Calculated properties

formula; space group; system; functional; remark; result; experimental value
ordered PdGa0.5Al0.5; Fm-3m, No. 225; wavelength: 633, thickness: 10; PBEsol, for the best-conducting or the mean polarisation; above a zero of ε1 at 2.22 eV that is too damped to count; energy of the lowest plasmon for the best-conducting or the mean polarisation 18.18 eV; -
CaY2Te2Br4; C2/m, No. 12; -; HSE06; -; calculated least direct gap 2.66 eV; -
Th2AsS; P63/mmc; -; r2SCAN; -; volume 26 Å³ per atom; -
LiIr2Si; Fm-3m, No. 225; -; r2SCAN; -; energy of formation -0.7 eV per atom; -
LiLa2SbO6; C2/m; -; r2SCAN; -; volume 13 Å³ per atom; LiLa2SbO6 (P21/c): volume = 12.81 Å³/atom (diffraction)
TaP; Fm-3m, No. 225; -; r2SCAN; -; "density 10.97 g/cm³; cohesive energy 6.15 eV/atom; states at Fermi level 0.651 per eV per atom"; TaP (NbAs type, I41md): density = 10.9 g/cm³
Bi2AlSe2BrCl4; P-1, No. 2; -; r2SCAN+rVV10; -; net moment 0.0 μB per atom; -
ThSbTe; P4/nmm, No. 129; -; r2SCAN+rVV10, for the best-conducting or the mean polarisation; -; energy of the lowest plasmon for the best-conducting or the mean polarisation 16.07 eV; -